AM05 predicts that ordered In$_{0.25}$Ga$_{0.75}$As$_{0.5}$Sb$_{0.5}$ in P3m1 (under biaxial strain of +0.8% in the (0001) plane) has a calculated energy band gap of 0.0 eV.
r2SCAN+D4 predicts that AgGaSSe in P$\bar{6}$m2 has a calculated energy band gap of 0.0 eV. Experiment gives AgGaSSe (alloy, I-42d) a band gap of 2.33 eV (nanostructure, UV-vis absorption edge extrapolation).
RPBE predicts that L12 Fe3Ni in Pm-3m has a calculated energy band gap of 0.0 eV.
WC gives CsKSnCl$_{6}$ in F$\bar{4}$3m (under uniaxial strain of -1.6% in the [001] direction) a calculated energy band gap of 2.5 eV.
hybrid DFT (HSE06) predicts that ordered PbZr$_{0.5}$Ti$_{0.5}$O$_{3}$ in Fm$\bar{3}$m has a calculated energy band gap of 3.6 eV.
r2SCAN+rVV10 predicts that ordered Bi$_{2}$Se$_{1.5}$Te$_{1.5}$ in Pm has a calculated energy band gap of 0.9 eV.
HSE03 predicts that Zn$_{3}$InScO$_{6}$ in R3m (cell parameters taken from Zn$_{3}$InAlO$_{6}$) has a calculated energy band gap of 3.1 eV.
GFN1-xTB (tight binding) predicts that ordered Si$_{0.5}$Ge$_{0.5}$ in Amm2 (under biaxial strain of +1.2% in the (100) plane) has a calculated energy band gap of 0.0 eV. When Si0.5Ge0.5 (alloy, amorphous) is measured, the optical gap is 1.43 eV (film, hydrogenated a-Si,Ge:H, about 50 at.% Ge, magnetron sputtered, Tauc plot).
DFT (PBEsol) predicts that SrHfSb$_{2}$Te$_{2}$ in P4mm ((100) in-plane biaxial strain of -2.25%, no out-of-plane cell relaxation) has a calculated energy band gap of 0.0 eV.
HSE06@PBE predicts that ordered Hf$_{0.6}$Zr$_{0.4}$S$_{0.6}$Se$_{1.4}$ in P3m1 (under biaxial strain of +1.5% in the (0001) plane) has a calculated energy band gap of 1.3 eV.
DFT (r2SCAN) predicts that ScNbTe$_{2}$ in P$\bar{3}$m1 has a calculated energy band gap of 0.0 eV.
revPBE predicts that In2AuSn in P3m1 has a calculated energy band gap of 0.0 eV.